How well do first-principles methods describe half-Heusler HfNiSn?

Poisson's ratio. Calculations give 0.252 with rVV10, 0.241 with r2SCAN+D3, 0.242 with r2SCAN, 0.247 with PBE, 0.238 with PBE0, 0.242 with r2SCAN+rVV10, 0.249 with PBEsol, 0.254 with LDA, 0.239 with HSE06, 0.246 with BEEF-vdW, 0.241 with r2SCAN+D4, 0.244 with revPBE, 0.251 with vdW-DF-cx and 0.254 with optB88-vdW. Experiment gives 0.223 (half-Heusler, polycrystal, hot-pressed).

Density. Calculations give 10.99 g/cm³ with HSE06+D3, 10.6 g/cm³ with r2SCANh, 10.3 g/cm³ with PBE, 10.98 g/cm³ with LDA, 10.76 g/cm³ with PBEsol, 10.64 g/cm³ with r2SCAN+rVV10 and 10.54 g/cm³ with r2SCAN. Measurements give 10.5 g/cm³ (AgAsMg type, powder, X-ray density).

Lattice thermal conductivity at 300 K. Calculations give 19 W/(m K) with r2SCAN, 14.6 W/(m K) with PET-OMAD-S (machine-learned potential), 18.84 W/(m K) with Boltzmann equation in the hybrid HSE06, by the Boltzmann equation in HSE06, 16.33 W/(m K) with PET-OMat-S (machine-learned potential), 18.66 W/(m K) with PBEsol, 17.8 W/(m K) with PET-MAD-S 1.6 (machine-learned potential) and 19.05 W/(m K) with Boltzmann equation in r2SCAN. Measurements give 7 W/(m K) (thermal conductivity, half-Heusler, MgAgAs type, 298 K).

Shear modulus. Calculations give 87.8 GPa with r2SCAN+D4, 83.3 GPa with vdW-DF-cx, 87.4 GPa with HSE06, 85.2 GPa with OFR2, 74.6 GPa with revPBE, 85.1 GPa with AM05, 89.3 GPa with r2SCAN+D3, 86.5 GPa with r2SCAN, 73.6 GPa with RPBE, 84.4 GPa with PBEsol, 77.3 GPa with PBE, 88.8 GPa with PBE0, 96.5 GPa with HSE06+D3 and 79.5 GPa with rev-vdW-DF2. In the lab it is 65.9 GPa (half-Heusler, isotropic polycrystal, printed as c44, RUS).

Young's modulus. Calculations give 222 GPa with r2SCAN+D3, 207 GPa with PBE+D3, 211 GPa with PBEsol, 193 GPa with PBE, 218 GPa with r2SCAN+D4, 209.6 GPa with WC, 220 GPa with PBE0, 185 GPa with rVV10, 217 GPa with HSE06, 215 GPa with r2SCAN, 194 GPa with B3LYP, 222 GPa with LDA, 212 GPa with OFR2 and 223 GPa with r2SCANh. Experiment gives 161.1 GPa (half-Heusler, polycrystal, hot-pressed, RUS).

Lattice constant a. Calculations give 6.05 Å with r2SCAN+D3, 6.208 Å with BLYP, 6.14 Å with BEEF-vdW, 5.983 Å with LDA, 6.07 Å with r2SCAN, 6.034 Å with PBEsol, 6.072 Å with PBE0, 6.02 Å with HSEsol, 5.993 Å with HSE06+D3, 6.062 Å with PBE+D3, 6.169 Å with LAK, 6.142 Å with B3LYP, 6.074 Å with HSE06 and 6.115 Å with PBE. Measurements give 6.083 Å (AgAsMg type, powder), 6.076 Å (laboratory powder XRD) and 6.084 Å (diffraction).